Calculated properties

HSE gives Tl2Hg3Se4 (space group C2/c) a calculated energy band gap of 2.1 eV. Experimentally, it has an optical gap of 1.57 eV (at an unstated temperature).
rev-vdW-DF2 predicts that CaO has a calculated energy band gap of 3.6 eV. Experiment gives CaO (Fm-3m) a band gap of 6.9 eV (rocksalt).
DD-RSH-CAM gives CoSb3 (space group Im-3) (on the r2SCAN structure) (remark: without spin–orbit coupling, which may invert its bands) a calculated energy band gap of 0.6 eV. Experiment gives CoSb3 (Im-3) a band gap of 0.03 eV (skutterudite, ultraviolet photoemission spectroscopy).
B3LYP gives rock-salt RbH (space group Fm-3m) a calculated energy band gap of 4.4 eV. Experiment gives it a band gap of 4.91 eV (powder, optical transmission).